{"compound": "MgLaNi2P2 (11-20)", "space_group": "P-3m1", "system": "7.9 Å film", "method": "LDA", "work function [eV]": 3.91}
{"compound": "TiCoAl2", "system": "(11-20)-oriented slab, about 8 Å thick (on the ordered crystal's own axes)", "method": "r²SCAN", "remark": "doubtful: the run may have ended in a false, metastable or unconverged electronic or spin state", "work function [eV]": 3.70}
{"compound": "MoVTe4", "space_group": "Cm", "system": "sheet, 3 layers", "method": "HSE06+D3(BJ)", "remark": "doubtful", "work function [eV]": 4.99}
{"compound": "MgLaPd4In2", "space_group": "R-3m", "system": "(11-20) surface, 11.3 Å film", "method": "GGA-PBEsol", "work function [eV]": 4.01}
{"compound": "CaLa5 (110)", "space_group": "P4/mmm", "system": "5.1 Å film", "method": "HSEsol", "work function [eV]": 2.72}
{"compound": "Sc4C2F3", "space_group": "P-3m1", "system": "two-dimensional crystal, 1 layer", "method": "HSE06+D3(BJ)", "work function [eV]": 3.46}
{"compound": "Hf2Rh6C (111)", "space_group": "Fm-3m", "system": "18.3 Å film", "method": "r²SCAN", "work function [eV]": 5.16}
{"compound": "Y5Ir2 (001)", "space_group": "C2/c", "system": "3.5 Å film", "method": "LDA", "work function [eV]": 2.17}
{"compound": "Sc6As2S (010)", "space_group": "C2/m", "system": "5.6 Å film", "method": "GGA-PBEsol", "work function [eV]": 3.41}
{"compound": "MgLaNi2Si2 (11-20)", "space_group": "P-3m1", "system": "8.2 Å film", "method": "r²SCAN", "work function [eV]": 3.82}
{"compound": "Ca2Pd2Cu (100)", "space_group": "Fdd2", "system": "7.2 Å film", "method": "HSE", "work function [eV]": 3.26}
{"compound": "MgZrPd2", "system": "(110)-oriented slab, about 9 Å thick, with Zn for the outermost Mg", "method": "MS1", "work function [eV]": 4.08}
{"compound": "Ag2H2F5 (010)", "space_group": "Immm", "system": "7.2 Å film", "method": "r²SCAN", "work function [eV]": 7.24}
{"compound": "IrNiO4", "system": "(001) film, about 10 Å thick (on the ordered crystal's own axes)", "method": "GGA-PBEsol", "work function [eV]": 6.03}
{"compound": "FePtNi", "system": "(100)-oriented slab, about 8 Å thick (on the ordered crystal's own axes)", "method": "r²SCAN", "work function [eV]": 4.96}
{"compound": "La5NS4 (110)", "space_group": "I4/mmm", "system": "11.5 Å film", "method": "HISS", "work function [eV]": 1.71}
{"compound": "VMo4", "space_group": "C2/m", "system": "(100) surface, 12.6 Å film", "method": "LDA", "work function [eV]": 4.40}
{"compound": "SrRuGe3 (11-20)", "space_group": "P6_3/mmc", "system": "9.2 Å film", "method": "HISS", "work function [eV]": 4.18}
{"compound": "USiSe (100)", "space_group": "I4/mmm", "system": "3.9 Å film", "method": "LDA", "work function [eV]": 4.86}
{"compound": "Mg5Rh6Cu (001)", "space_group": "Immm", "system": "19.4 Å film", "method": "HSE12", "work function [eV]": 4.28}
{"compound": "Cs2IrCl4Br2 (100)", "space_group": "I4/mmm", "system": "7.4 Å film", "method": "GGA-PBEsol", "work function [eV]": 5.94}
{"compound": "WSe2", "system": "Sc substituting for W in a sheet, 8.33% Sc", "method": "HSE", "work function [eV]": 5.16}
{"compound": "Mg6La2Ge3 (10-10)", "space_group": "P-62m", "system": "7.1 Å film", "method": "GGA-PBEsol", "work function [eV]": 3.74}
{"compound": "MgRhSb (110)", "space_group": "F-43m", "system": "6.6 Å film", "method": "r2SCAN+SOC", "work function [eV]": 4.27}
{"compound": "FeIr2Pd (11-20)", "space_group": "R3m", "system": "4.0 Å film", "method": "HISS", "remark": "doubtful", "work function [eV]": 4.30}
{"compound": "Hf2TiSe2Te4", "system": "substitutional Br impurity at the Te site (Br_Te) (next to 3 Hf) in a sheet, 1 in 12", "method": "HSE", "remark": "doubtful", "work function [eV]": 4.72}
{"compound": "Ta8W (100)", "space_group": "I4/mmm", "system": "4.9 Å film", "method": "r²SCAN", "work function [eV]": 3.72}
{"compound": "Co3PtPd (11-20)", "space_group": "R3m", "system": "5.3 Å film", "method": "LDA", "work function [eV]": 4.83}
{"compound": "Y3PdAg2", "space_group": "P-3m1", "system": "(11-20) surface, 10.0 Å film", "method": "HSEsol", "work function [eV]": 3.24}
{"compound": "2H-Ag (10-11)", "system": "10.9 Å film", "method": "HSE", "work function [eV]": 4.14, "lab value": "Ag (fcc polycrystalline, Fm-3m): work function = 4.4 eV (UPS)"}
{"compound": "cubic Zr2C (001)", "system": "7.0 Å film", "method": "GGA-PBEsol", "work function [eV]": 3.60}
{"compound": "Ag2In", "system": "(001)-oriented slab, about 12 Å thick ({0001} on the underlying hexagonal axes), with Ga for the outermost In", "method": "HSE", "work function [eV]": 4.35}